Calculated properties

Crystal; Space group; Functional; Result; measured
BiOF; P4/nmm, #129; DFT (PBE); volume 13.8 Å³/atom; volume 14.57 Å³/atom (diffraction)
AgMn2FeTe4; P2221; DFT (r2SCAN); "largest local moment 4.36 μ_B; magnetization 0.00 T; energetic preference for ferromagnetism over the lowest-lying alternative ordering -193 meV per magnetic atom"; -
CuYSi; P63/mmc, #194; DFT (r2SCAN); compression modulus 101 GPa; -
CrO3; R3; hybrid DFT (HSE06); computed energy band gap 2.58 eV; CrO3 (Ama2): band gap 2.0 eV
CeIBr2; Cmcm, #63; r2SCAN+U; compression modulus 15 GPa; -
Cr2ZrH2; I-4, #82; DFT (PBE); volume 10.3 Å³/atom; -
Ti3Mn2Si3; Cmcm; DFT (r2SCAN); volume 14.4 Å³/atom; -
NiZnTl2F6; P4/mmm, #123; r2SCAN+U; net magnetization 0.00 μ_B/atom; -